First-principles data

When the Er-Zn-Al compound ErZnAl in P6_3/mmc, #194 is calculated with DFT-r2SCAN, the elastic shear modulus is 60.7 GPa, the modulus of elasticity is 145 GPa, the lateral contraction ratio ν is 0.19, the calculated density is 7.20 g/cm^3, the bulk modulus −V(∂P/∂V) is 76.5 GPa and the A^U is 0.53. When RbEuO2 in R-3m is calculated with DFT-r2SCAN, the elastic shear modulus is 42.9 GPa, the modulus of elasticity is 109 GPa, the lateral contraction ratio ν is 0.27, the calculated density is 6.22 g/cm^3, the bulk modulus −V(∂P/∂V) is 77.2 GPa and the A^U is 0.66. When GaVO3 (gallium vanadium oxide) in P2_1/m, #11 is calculated with r2SCAN+U, the elastic shear modulus is 60.0 GPa, the modulus of elasticity is 153 GPa, the lateral contraction ratio ν is 0.27, the calculated density is 4.93 g/cm^3, the bulk modulus −V(∂P/∂V) is 97.6 GPa and the A^U is 2.7. When YScNi2Si4 (yttrium scandium nickel silicide) in Amm2, #38 is calculated with DFT-r2SCAN, the elastic shear modulus is 65.9 GPa, the modulus of elasticity is 170 GPa, the lateral contraction ratio ν is 0.29, the calculated density is 4.88 g/cm^3, the bulk modulus −V(∂P/∂V) is 134 GPa and the A^U is 0.31. We ran r2SCAN+U on CoFeCrO4 in Imma and found that its elastic shear modulus is 74.9 GPa, its modulus of elasticity is 200 GPa, its lateral contraction ratio ν is 0.33, its calculated density is 5.26 g/cm^3, its bulk modulus −V(∂P/∂V) is 200 GPa and its A^U is 0.20. When the Pt-Au-Zn compound Pt6AuZn5 in Immm, #71 is calculated with DFT-r2SCAN, the elastic shear modulus is 61.6 GPa, the modulus of elasticity is 167 GPa, the lateral contraction ratio ν is 0.36, the calculated density is 16.1 g/cm^3, the bulk modulus −V(∂P/∂V) is 198 GPa and the A^U is 0.82. When the Ca-Zn-Ga compound Ca3ZnGa2 in P4/mmm, #123 is calculated with DFT-r2SCAN, the elastic shear modulus is 27.4 GPa, the modulus of elasticity is 67.0 GPa, the lateral contraction ratio ν is 0.22, the calculated density is 3.70 g/cm^3, the bulk modulus −V(∂P/∂V) is 40.3 GPa and the A^U is 1.5. When HfNb2N (hafnium niobium nitride) in P4/nmm, #129 is calculated with DFT-r2SCAN, the elastic shear modulus is 61.5 GPa, the modulus of elasticity is 168 GPa, the lateral contraction ratio ν is 0.36, the calculated density is 10.4 g/cm^3, the bulk modulus −V(∂P/∂V) is 205 GPa and the A^U is 0.31. We ran DFT-r2SCAN on AgBiZnF6 (silver bismuth zinc fluoride) in P-31c, #163 and found that its elastic shear modulus is 11.2 GPa, its modulus of elasticity is 31.0 GPa, its lateral contraction ratio ν is 0.39, its calculated density is 5.99 g/cm^3, its bulk modulus −V(∂P/∂V) is 34.0 GPa and its A^U is 1.7. We ran DFT-r2SCAN on CuAlTeS in I2_12_12_1, #24 and found that its elastic shear modulus is 30.6 GPa, its modulus of elasticity is 79.8 GPa, its lateral contraction ratio ν is 0.30, its calculated density is 4.60 g/cm^3, its bulk modulus −V(∂P/∂V) is 67.2 GPa and its A^U is 0.77. When platinum in I4/mmm, #139 is calculated with DFT-r2SCAN, the elastic shear modulus is 70.5 GPa, the modulus of elasticity is 194 GPa, the lateral contraction ratio ν is 0.38, the calculated density is 20.9 g/cm^3, the bulk modulus −V(∂P/∂V) is 263 GPa and the A^U is 8.4. Measurements on Pt (Fm-3m) find a Young's modulus of 168 GPa (293 K), a Poisson's ratio of 0.38 (polycrystal, 295 K), a density of 21.45 g/cm³ (pure) and a bulk modulus of 278 GPa. Measurements on Pt (phase not stated) find a shear modulus of 61 GPa (78 K, wire, torsional oscillation). When BaGeB2Se6 in P1 is calculated with DFT-r2SCAN, the elastic shear modulus is 22.3 GPa, the modulus of elasticity is 56.1 GPa, the lateral contraction ratio ν is 0.26, the calculated density is 5.02 g/cm^3, the bulk modulus −V(∂P/∂V) is 37.9 GPa and the A^U is 1.7. When ordered NiIn0.5Ga0.5 in P6_3/mmc, #194 is calculated with DFT-r2SCAN, the elastic shear modulus is 69.5 GPa, the modulus of elasticity is 179 GPa, the lateral contraction ratio ν is 0.29, the calculated density is 8.81 g/cm^3, the bulk modulus −V(∂P/∂V) is 138 GPa and the A^U is 0.04. When the Mg-Nb-Pd compound Mg2NbPd9 in P4/mmm, #123 is calculated with DFT-r2SCAN, the elastic shear modulus is 60.9 GPa, the modulus of elasticity is 162 GPa, the lateral contraction ratio ν is 0.33, the calculated density is 9.99 g/cm^3, the bulk modulus −V(∂P/∂V) is 159 GPa and the A^U is 1.2. When YRuIr2B (yttrium ruthenium iridium boride) in P4/mmm, #123 is calculated with DFT-r2SCAN, the elastic shear modulus is 135 GPa, the modulus of elasticity is 338 GPa, the lateral contraction ratio ν is 0.25, the calculated density is 13.2 g/cm^3, the bulk modulus −V(∂P/∂V) is 229 GPa and the A^U is 0.27. When Sr2FeGe2O7 in P2_12_12, #18 is calculated with r2SCAN+U, the elastic shear modulus is 28.8 GPa, the modulus of elasticity is 77.2 GPa, the lateral contraction ratio ν is 0.34, the calculated density is 4.48 g/cm^3, the bulk modulus −V(∂P/∂V) is 79.6 GPa and the A^U is 0.42. We ran DFT-r2SCAN on the Ba-Ca compound Ba6Ca in R-3m, #166 and found that its elastic shear modulus is 6.4 GPa, its modulus of elasticity is 15.6 GPa, its lateral contraction ratio ν is 0.22, its calculated density is 3.31 g/cm^3, its bulk modulus −V(∂P/∂V) is 9.2 GPa and its A^U is 1.6. We ran DFT-r2SCAN on Ti4NbC4 in I4/m and found that its elastic shear modulus is 159 GPa, its modulus of elasticity is 385 GPa, its lateral contraction ratio ν is 0.21, its calculated density is 5.34 g/cm^3, its bulk modulus −V(∂P/∂V) is 222 GPa and its A^U is 0.08. When SrY4Pd5 in P4/mmm is calculated with DFT-r2SCAN, the elastic shear modulus is 29.8 GPa, the modulus of elasticity is 79.4 GPa, the lateral contraction ratio ν is 0.33, the calculated density is 7.28 g/cm^3, the bulk modulus −V(∂P/∂V) is 79.8 GPa and the A^U is 0.15. When Mg2ScMoO6 (magnesium scandium molybdenum oxide) in P1, #1 is calculated with r2SCAN+U, the elastic shear modulus is 84.6 GPa, the modulus of elasticity is 217 GPa, the lateral contraction ratio ν is 0.29, the calculated density is 4.36 g/cm^3, the bulk modulus −V(∂P/∂V) is 169 GPa and the A^U is 0.07. We ran DFT-r2SCAN on Tl2Cd2TeO6 in C2/m, #12 and found that its elastic shear modulus is 25.5 GPa, its modulus of elasticity is 68.7 GPa, its lateral contraction ratio ν is 0.35, its calculated density is 7.80 g/cm^3, its bulk modulus −V(∂P/∂V) is 71.4 GPa and its A^U is 1.8. When Y6NiAs2 (yttrium nickel arsenide) in P-62m, #189 is calculated with DFT-r2SCAN, the elastic shear modulus is 39.0 GPa, the modulus of elasticity is 98.3 GPa, the lateral contraction ratio ν is 0.26, the calculated density is 5.54 g/cm^3, the bulk modulus −V(∂P/∂V) is 68.2 GPa and the A^U is 0.17. When barium zirconate in R-3c, #167 is calculated with DFT-r2SCAN, the elastic shear modulus is 94.2 GPa, the modulus of elasticity is 235 GPa, the lateral contraction ratio ν is 0.25, the calculated density is 6.18 g/cm^3, the bulk modulus −V(∂P/∂V) is 155 GPa and the A^U is 0.02. As measured, BaZrO3 (Pm-3m) has a shear modulus of 103 GPa, a Young's modulus of 243 GPa and a Poisson's ratio of 0.31. As measured, BaZrO3 (cubic perovskite, Pm-3m) has a density of 6.24 g/cm³. When PdV3O9 (palladium vanadium oxide) in C2/c, #15 is calculated with DFT-r2SCAN, the elastic shear modulus is 21.3 GPa, the modulus of elasticity is 53.2 GPa, the lateral contraction ratio ν is 0.25, the calculated density is 3.35 g/cm^3, the bulk modulus −V(∂P/∂V) is 33.5 GPa and the A^U is 1.2. When K5AgO2Te in P4/mmm, #123 is calculated with r2SCAN+rVV10, the elastic shear modulus is 11.7 GPa, the modulus of elasticity is 30.6 GPa, the lateral contraction ratio ν is 0.30, the calculated density is 2.92 g/cm^3, the bulk modulus −V(∂P/∂V) is 25.7 GPa and the A^U is 0.85. We ran DFT-r2SCAN on BaPd2SbAs in I4/mmm, #139 and found that its elastic shear modulus is 37.5 GPa, its modulus of elasticity is 96.9 GPa, its lateral contraction ratio ν is 0.29, its calculated density is 7.88 g/cm^3, its bulk modulus −V(∂P/∂V) is 78.5 GPa and its A^U is 0.10. We ran DFT-r2SCAN on Sc2AsS in R-3m and found that its elastic shear modulus is 65.9 GPa, its modulus of elasticity is 161 GPa, its lateral contraction ratio ν is 0.22, its calculated density is 4.27 g/cm^3, its bulk modulus −V(∂P/∂V) is 96.0 GPa and its A^U is 0.41. When YBi(PO4)2 in I-4m2 is calculated with DFT-r2SCAN, the elastic shear modulus is 49.1 GPa, the modulus of elasticity is 132 GPa, the lateral contraction ratio ν is 0.34, the calculated density is 5.39 g/cm^3, the bulk modulus −V(∂P/∂V) is 133 GPa and the A^U is 4.7. We ran r2SCAN+rVV10 on BaSr2Sb2 (barium strontium antimonide) in P-3m1, #164 and found that its elastic shear modulus is 13.1 GPa, its modulus of elasticity is 33.8 GPa, its lateral contraction ratio ν is 0.29, its calculated density is 4.39 g/cm^3, its bulk modulus −V(∂P/∂V) is 23.2 GPa and its A^U is 2.9. When SrSc2Te4 (strontium scandium telluride) in Pnma, #62 is calculated with r2SCAN+rVV10, the elastic shear modulus is 26.4 GPa, the modulus of elasticity is 67.2 GPa, the lateral contraction ratio ν is 0.27, the calculated density is 5.32 g/cm^3, the bulk modulus −V(∂P/∂V) is 49.3 GPa and the A^U is 0.10. When Yb4As2O in I4/mmm, #139 is calculated with DFT-r2SCAN, the elastic shear modulus is 46.3 GPa, the modulus of elasticity is 114 GPa, the lateral contraction ratio ν is 0.23, the calculated density is 9.28 g/cm^3, the bulk modulus −V(∂P/∂V) is 69.6 GPa and the A^U is 0.24. When Sr2RhSi (strontium rhodium silicide) in R3m, #160 is calculated with r2SCAN+rVV10, the elastic shear modulus is 9.2 GPa, the modulus of elasticity is 25.3 GPa, the lateral contraction ratio ν is 0.37, the calculated density is 4.08 g/cm^3, the bulk modulus −V(∂P/∂V) is 30.5 GPa and the A^U is 4.2.